Computed values

(112) orthorhombic ThAuAl2 surface (space group Cmcm); the study of adsorption in HSE06+D4 (starting from r²SCAN's structures); COOH adsorption energy (HSE06+D4) -2.42 eV; HCOO adsorption energy (HSE06+D4) -3.74 eV; adsorption energy of COOH relative to that of HCOO at the HSE06-D4 level 1.317 eV
cubic MgZrRu2H6 (space group Fm-3m); DFT (r2SCAN); mass density 6.23 g/cm3; cohesion energy 3.61 eV/atom; DOS at the Fermi level 0.366 per eV per atom
LuAu2 (space group I4/mmm); DFT (r2SCAN); mass density 15.91 g/cm3; signed distance to the hull of all other phases (positive above) -104 meV per atom; cohesion energy 4.64 eV/atom; DOS at the Fermi level 0.31 per eV per atom
orthorhombic Y2AlTe (space group Cmcm); r²SCAN+rVV10; shear modulus G 41 GPa; E-modulus 101 GPa
CsCl-type ScPt; DFT (r2SCAN); E_f -1.30 eV/atom [experiment: formation enthalpy -209.6 kJ/mol]
LaCu2Sb2 (space group P4/nmm); r²SCAN+rVV10; bulk modulus 83 GPa
GaAlP2 (space group R3m); r²SCAN+rVV10; mass density 3.25 g/cm3; signed distance to the hull of all other phases (positive above) 3 meV per atom; cohesion energy 4.09 eV/atom
cubic Ag3Ge5P6 (space group I-43m); r²SCAN+rVV10; bulk modulus 77 GPa